[LDA] BaAu2SiSe4 (#23) (remark: doubtful: it includes the strain energy of another functional's geometry): enthalpy of formation = -0.68 eV per atom
[PBEsol] Na2LiH3I2ClBr3 (#1) (remark: doubtful): hole conductivity effective mass (directional harmonic mean) = 0.672 mₑ
[HSE06] Na2MgPbSe4 (#82), at 1 GPa: computed minimum direct band gap = 2.001 eV
[EV93] Pb2Sn2Te3Se (#8): computed band-gap energy = 0.59 eV
[SevenNet-l3i5 (machine-learned potential)] Ti2Pt2GeSi (#115), +2.4% biaxial strain in the (001) plane, other dimensions held: energy difference ΔE with respect to the unstrained lattice = 18.34 meV atom⁻¹, mean in-plane normal stress in the tension-positive convention = 6.526 GPa
[LDA] Cs2PdH6 (#225): electron effective mass = 1.02 mₑ
[WC] B33 NiTi (Cmcm), -1.5% biaxial strain in the (001) plane, other dimensions held: computed band-gap energy = 0.00 eV [expt.: unstrained NiTi (phase not stated): band gap = 0 eV (metallic, no gap)]
[r2SCAN] GaAl4PSb4 (#160), +2% biaxial strain in the (0001) plane: energy difference ΔE with respect to the unstrained lattice = 8.687 meV atom⁻¹, mean in-plane normal stress in the tension-positive convention = 2.456 GPa
[vdW-DF-cx] ZrIr2Fe (#123): magnetization M = 0.45 Bohr magnetons per atom
[PBEsol] InRh2Si (#123): bulk modulus K = 193 GPa
[r²SCAN+SOC] RhCu2Ga (P4/mmm), +3% uniaxial strain along [110]: mean atomic volume = 12.8 A^3/atom
[HSE06] GaAlBP3 (Imm2): mean atomic volume = 17.3 A^3/atom
[r2SCAN] TiNbP2 (#160): ρ(300 K) = 35.2 uOhm cm
[r2SCAN] BaMg2As2O8 (#148): enthalpy of formation = -2.35 eV per atom
[revTPSS] Ga5P3Sb2 (R3m) (remark: doubtful: it includes the strain energy of another functional's geometry): enthalpy of formation = -0.19 eV per atom
[r2SCAN] BeZn2Te3 (P3m1), at 1 GPa: lattice parameter a = 4.193 Å, lattice parameter c = 10.29 Å, density = 5.537 g cm⁻³, ⟨d_NN⟩ = 2.532 Å
[r2SCAN] NaAgBr2 (R-3m): total (electronic + ionic) dielectric constant = 8.8
[MACE-MPA-0 (machine-learned potential)] NaIBr2 (#194): elastic constant C44 = 3.02 GPa, Poisson's ratio (Voigt–Reuss–Hill average) = 0.326
[r2SCAN] Nb4MoSi (#65): mean atomic volume = 16.8 A^3/atom
[GFN1-xTB (tight binding)] δ-Ga2O3, at 6 GPa: mean atomic volume = 10.3 A^3/atom [expt.: Ga2O3 (C2/m) at ambient pressure: volume = 10.44 Å³/atom (273 K, diffraction)]
[SOGGA] In4GaAs3Sb2 (R3m): mean atomic volume = 29.3 A^3/atom
[PET-OMat-S (machine-learned potential)] Al6NP5 (#25) (remark: without LO-TO splitting): highest-frequency Γ mode without LO–TO splitting = 623 cm^-1
[r2SCAN] Cd2Zn3SSe4 (#160), -4.5% biaxial strain in the (11-20) plane, other dimensions held: energy difference ΔE with respect to the unstrained lattice = 47.67 meV atom⁻¹, mean in-plane normal stress in the tension-positive convention = -7.558 GPa
[PET-MAD-S 1.6 (machine-learned potential)] Li3TaS4 (#215): mean atomic volume = 27.9 A^3/atom